LiCuGa2S4 in I-4, tetragonal by r2SCAN -> mean atomic volume 19.1 Å³ per atom
Mn3GeC in I4/mcm, tetragonal by r2SCAN -> mean atomic volume 11.6 Å³ per atom [lab value: volume 11.68 Å³/atom (diffraction)]
Fe3PaO8 in Cm, monoclinic by r2SCAN+U -> mean atomic volume 11.7 Å³ per atom
MnFeSi2 in Fm-3m by r2SCAN -> mean atomic volume 10.3 Å³ per atom
K2SnO3 in Pnma, orthorhombic by r2SCAN+rVV10 -> mean atomic volume 17.1 Å³ per atom [lab value: volume 17.66 Å³/atom (diffraction)]
In2BiP in I-42d, tetragonal by r2SCAN+rVV10 -> mean atomic volume 31.0 Å³ per atom
ScPb in P4/mmm by r2SCAN -> mean atomic volume 24.4 Å³ per atom
CaRuO4 in P2/c, monoclinic by r2SCAN -> mean atomic volume 12.2 Å³ per atom
Pm2AgHg in Fm-3m, cubic by r2SCAN+rVV10 -> mean atomic volume 25.9 Å³ per atom
In3Se4 in Fd-3m, cubic by r2SCAN -> mean atomic volume 27.7 Å³ per atom
Ga5Ge in Cmmm, orthorhombic by r2SCAN -> mean atomic volume 18.1 Å³ per atom
SmNiGa in P-62m, hexagonal by r2SCAN -> mean atomic volume 18.3 Å³ per atom
SrLa2Te3 in P-3m1, trigonal by r2SCAN+rVV10 -> mean atomic volume 34.9 Å³ per atom
CaNdYBeO5 in Pna21 by r2SCAN -> mean atomic volume 11.6 Å³ per atom
CuPt-ordered InGaSb2 by HSEsol -> mean atomic volume 31.0 Å³ per atom
SiAsS in P-1 by r2SCAN+D4 -> mean atomic volume 23.4 Å³ per atom
Pd8Au2Ge in P4/mmm by r2SCAN -> mean atomic volume 15.8 Å³ per atom
ZrCl in R-3m, rhombohedral by r2SCAN+D4 -> mean atomic volume 23.0 Å³ per atom [lab value: volume 22.37 Å³/atom (diffraction)]
L21 Co2NbAl by r2SCAN -> mean atomic volume 13.1 Å³ per atom
Nd5GaTe4 in I4/m, tetragonal by r2SCAN+rVV10 -> mean atomic volume 31.2 Å³ per atom
LiScSi2O6 in C2/c, monoclinic by HSE06 -> mean atomic volume 11.1 Å³ per atom [lab value: volume 11.02 Å³/atom (diffraction)]
Mg3TeSe2 in Immm, orthorhombic by r2SCAN+rVV10 -> mean atomic volume 22.2 Å³ per atom
rock-salt MgS in Fm-3m by HSE06 -> mean atomic volume 17.5 Å³ per atom [lab value: volume 17.61 Å³/atom (diffraction)]
Nb2O2(Se2O5)(SeO3)2 in Pc, monoclinic by r2SCAN -> mean atomic volume 14.5 Å³ per atom